Calculated properties

[r2SCAN] ZrSn3O8 in P2/m: volume per atom = 12 Å^3/atom
[r2SCAN+rVV10] Sn4TeSe3 in Pm: volume per atom = 29 Å^3/atom
[HSE06] CuAu₂O₄ in I4₁/a, #88: volume per atom = 16 Å^3/atom
[HSEsol] BN in F4̄3m, #216: volume per atom = 6 Å^3/atom [expt.: volume 5.91 Å³/atom (diffraction)]
[HSEsol] MgAl2Te4 in I-4: volume per atom = 32 Å^3/atom
[r2SCAN+D4] TaTe in P4/nmm: volume per atom = 24 Å^3/atom
[r2SCAN+rVV10] ZnSb2O4 in C2/m: volume per atom = 16 Å^3/atom [expt.: ZnSb2O4 (P42/mbc): volume 15.28 Å³/atom (diffraction)]
[vdW-DF-cx] TiNb₂S₉ in P2₁/m, #11: volume per atom = 18 Å^3/atom